| compound | symmetry | case | method | remark | result | expt. |
|---|---|---|---|---|---|---|
| LaZnInGa2 | Imm2 | - | BLYP | - | average DOS within approximately ±0.2 eV of the Fermi level 0.330 states/eV per atom | - |
| V8Pd | I4/mmm | at 3 GPa | BLYP | - | average DOS within approximately ±0.2 eV of the Fermi level 1.037 states/eV per atom | - |
| SrMnCuP2 | I-4m2 | - | r2SCAN | not the ground state | average DOS within approximately ±0.2 eV of the Fermi level 0.246 states/eV per atom; spin polarization ratio near the Fermi energy 90.14 %; largest on-site spin moment 3.719 Bohr magnetons | - |
| BaCd2Ge2 | I4/mmm | - | WC | - | average DOS within approximately ±0.2 eV of the Fermi level 0.393 states/eV per atom | - |
| Hf3Si2 | P4/mbm | - | LDA | - | average DOS within approximately ±0.2 eV of the Fermi level 0.725 states/eV per atom | - |
| PdAgN2 | R-3m | - | TM | - | average DOS within approximately ±0.2 eV of the Fermi level 0.889 states/eV per atom; ⟨vF⟩ 2.422 10⁵ m/s | - |
| Nb2CdCl6 | C2/m | - | PBEsol | - | average DOS within approximately ±0.2 eV of the Fermi level 0.325 states/eV per atom | - |
| TiTaNb2 | F-43m | - | vdW-DF3-opt2 | - | average DOS within approximately ±0.2 eV of the Fermi level 1.790 states/eV per atom; ⟨vF⟩ 4.133 10⁵ m/s | - |
| B2 PdAl | Pm-3m | +2.4% biaxial strain in the (001) plane, other dimensions held | LDA | - | average DOS within approximately ±0.2 eV of the Fermi level 0.321 states/eV per atom; ⟨vF⟩ 10.42 10⁵ m/s; E_strain 17.10 meV per atom; average in-plane stress (σxx + σyy)/2 (tensile > 0) 7.956 GPa | - |
| FeAu3 | Pmmn | on the lattice of TaAu3 | r2SCAN | - | average DOS within approximately ±0.2 eV of the Fermi level 0.408 states/eV per atom; spin polarization ratio near the Fermi energy -36.89 %; largest on-site spin moment 3.465 Bohr magnetons | unstrained FeAu3 (alloy, Fm-3m): ordered moment 3 μB (for Fe, SQUID magnetometry) |
| Sm2ZnAl | P4/mmm | on the lattice of Sm2ZnIn | r2SCAN | - | average DOS within approximately ±0.2 eV of the Fermi level 2.536 states/eV per atom; ⟨vF⟩ 1.100 10⁵ m/s; spin polarization ratio near the Fermi energy 75.61 %; largest on-site spin moment 5.739 Bohr magnetons | - |
| ScTiAuGa | P4mm | on the lattice of ScTiIrGa | LDA | - | average DOS within approximately ±0.2 eV of the Fermi level 0.883 states/eV per atom; ⟨vF⟩ 2.937 10⁵ m/s | - |
| WPd2Ag | P4/mmm | -0.75% biaxial strain in the (001) plane | PBEsol | - | average DOS within approximately ±0.2 eV of the Fermi level 0.480 states/eV per atom; ⟨vF⟩ 5.505 10⁵ m/s; E_strain 1.865 meV per atom; average in-plane stress (σxx + σyy)/2 (tensile > 0) -2.287 GPa | - |
| Sr2NiGe | R3m | - | PBEsol | - | average DOS within approximately ±0.2 eV of the Fermi level 0.871 states/eV per atom; ⟨vF⟩ 2.442 10⁵ m/s; G_Hill 10.83 GPa; VRH-averaged elastic modulus E 28.47 GPa; C11 68.52 GPa; C12 25.56 GPa | - |
| B3GaSb4 | P3m1 | - | HSE06 | - | average DOS within approximately ±0.2 eV of the Fermi level 0.076 states/eV per atom | - |
| MoTi3N4 | Pmmm | - | MS-PBEl | - | average DOS within approximately ±0.2 eV of the Fermi level 0.486 states/eV per atom | - |
| HfRu3B | Pm-3m | - | PBEsol | - | average DOS within approximately ±0.2 eV of the Fermi level 0.572 states/eV per atom | - |
| CaSrF2 | R-3m | - | LDA | - | average DOS within approximately ±0.2 eV of the Fermi level 0.479 states/eV per atom; ⟨vF⟩ 2.524 10⁵ m/s; G_Hill 22.94 GPa; VRH-averaged elastic modulus E 60.35 GPa; C11 88.19 GPa; C12 38.69 GPa | - |
| Nb2V2GeSi | P4mm | - | r2SCAN | - | average DOS within approximately ±0.2 eV of the Fermi level 0.502 states/eV per atom | - |
| α-MoB2 | - | - | rev-vdW-DF2+SOC | - | average DOS within approximately ±0.2 eV of the Fermi level 0.493 states/eV per atom | - |
| YInSc2Te2 | P4mm | +1.6% biaxial strain in the (001) plane, other dimensions held | r2SCAN+rVV10 | - | average DOS within approximately ±0.2 eV of the Fermi level 0.898 states/eV per atom | - |
| Nd3SrN | Pm-3m | - | r2SCAN | doubtful: the run may have ended in a false, metastable or unconverged electronic or spin state | average DOS within approximately ±0.2 eV of the Fermi level 3.879 states/eV per atom; spin polarization ratio near the Fermi energy 86.67 %; largest on-site spin moment 3.206 Bohr magnetons | - |
| Sc6Al2CN | Fm-3m | +2.4% uniaxial strain along [111] | MS1 | - | average DOS within approximately ±0.2 eV of the Fermi level 0.328 states/eV per atom; E_strain 5.550 meV per atom; applied uniaxial stress (σ > 0 for tension) 4.517 GPa | - |
| TiMoCu | P4/nmm | +1.5% biaxial strain in the (100) plane, other dimensions held | LAK | - | average DOS within approximately ±0.2 eV of the Fermi level 0.477 states/eV per atom | - |